{"formula": "LaScFe2O6", "sg": "R3", "xc": "r2SCAN meta-GGA", "maximum local spin moment [Bohr magnetons]": 4.021}
{"formula": "post-perovskite MgGeO3", "sg": "Cmcm", "case": "P substituting for Ge, 1 in 6", "experimental value": "undoped MgGeO3 (Pbca): optical gap 5.68 eV (polycrystal, 295 K, diffuse reflectance)", "xc": "HSE06 hybrid DFT", "calculated largest energy gap near the Fermi level [eV]": 4.042, "calculated HOMO-LUMO energy gap ΔEHL [eV]": 0.000}
{"formula": "Ga4AlP3As2", "sg": "R3m", "xc": "vdW-DF-cx", "calculated largest energy gap near the Fermi level [eV]": 1.330, "calculated HOMO-LUMO energy gap ΔEHL [eV]": 1.330}
{"formula": "HfZnGa2", "sg": "P4/mmm", "xc": "optB88-vdW", "DOS within ~0.4 eV of EF [states/eV per atom]": 0.281}
{"formula": "Ag5Al", "sg": "Pmmn", "case": "Ge_Al, 1 in 4", "xc": "DFT-LDA", "DOS within ~0.4 eV of EF [states/eV per atom]": 0.292}
{"formula": "K2PbSeTe (010) surface", "sg": "P21/m", "case": "9.0 Å film", "xc": "HSEsol", "calculated lowest direct band-gap energy E_dir [eV]": 2.372}
{"formula": "ordered MgS0.5Te0.5 (110) surface", "sg": "I-42d", "case": "4.3 Å film", "xc": "HSE06 hybrid DFT", "calculated lowest direct band-gap energy E_dir [eV]": 4.118}
{"formula": "NbRu4CuAl4", "sg": "Amm2", "xc": "HSEsol", "DOS within ~0.4 eV of EF [states/eV per atom]": 0.215}
{"formula": "Nb8Mo6FeNi", "sg": "Fmmm", "xc": "r2SCAN meta-GGA", "remark": "doubtful: it includes the strain energy of another functional's geometry", "formation enthalpy [eV per atom]": -0.05}
{"formula": "ordered Mg0.5Zn0.5O", "sg": "Pmc21", "case": "Mg_i (q = 0), 32-atom cell, from the pure elements", "xc": "r2SCAN meta-GGA", "E_form [eV]": 1.77}
{"formula": "Sc3Rh2 (0001) surface", "sg": "P-3m1", "case": "5.5 Å film", "xc": "PBEsol+DMFT", "calculated Eg [eV]": 0.00}
{"formula": "Ra2GeO4", "sg": "I4/mmm", "xc": "r2SCAN+D3(BJ)", "average volume per atom [Å^3/atom]": 15.8}
{"formula": "AlGeTe3", "sg": "Cmc21", "xc": "rev-vdW-DF2", "calculated Eg [eV]": 0.00}
{"formula": "Y2IrSi2 (100) surface", "sg": "P4/mbm", "case": "6.4 Å film", "xc": "HSE06 hybrid DFT", "calculated Eg [eV]": 0.00}
{"formula": "BaScIrO6 (11-20) surface", "sg": "P312", "case": "5.3 Å film", "xc": "r2SCAN+rVV10", "ionization potential (IP) [eV]": 6.15}
{"formula": "Ba2BiTaO6", "sg": "R-3", "case": "Nb substituting for Bi, 1 in 4", "xc": "r2SCAN meta-GGA", "total spin moment ms of the cell [Bohr magnetons]": 2}
{"formula": "matlockite-type BaFI", "xc": "BLYP", "remark": "doubtful: it includes the strain energy of another functional's geometry", "formation enthalpy [eV per atom]": -2.97}
{"formula": "LaHCl2", "sg": "R3m", "case": "two-dimensional structure, 2 layers", "xc": "r2SCAN+D3(BJ)-ATM+SOC", "calculated Eg [eV]": 4.66}
{"formula": "potassium tribromide (11-20) surface", "sg": "R-3m", "case": "10.6 Å film", "xc": "HSE06 hybrid DFT", "ionization potential (IP) [eV]": 7.02}
{"formula": "Sr2CaIn4O9", "sg": "R32", "xc": "HSE06 hybrid DFT", "average volume per atom [Å^3/atom]": 14.4}
{"formula": "ErVO4", "sg": "I41/a", "case": "(001) surface, 5.5 Å film", "xc": "DFT (PBEsol)", "ionization potential (IP) [eV]": 6.90}
{"formula": "Ti2V2AlN3", "sg": "P63/mmc", "case": "O_N (next to 6 Ti), 5.56% O", "xc": "r2SCAN meta-GGA", "lattice parameter a [Å]": 2.939, "c lattice constant [Å]": 22.82, "doped-site bond distance d_avg, averaged over the 6 nearest neighbours [Å]": 2.191, "change in cell volume per atom [%]": 0.179}
{"formula": "Ba2AuCu (11-20) surface", "sg": "R3m", "case": "4.5 Å film", "xc": "HSE06 hybrid DFT", "vacuum work function [eV]": 2.60}
{"formula": "Ta2W4Mo", "sg": "R-3m", "case": "Re_W (next to 3 Mo, 4 Ta and 7 W), 1 in 16", "xc": "DFT (PBEsol)", "DOS within ~0.4 eV of EF [states/eV per atom]": 0.404}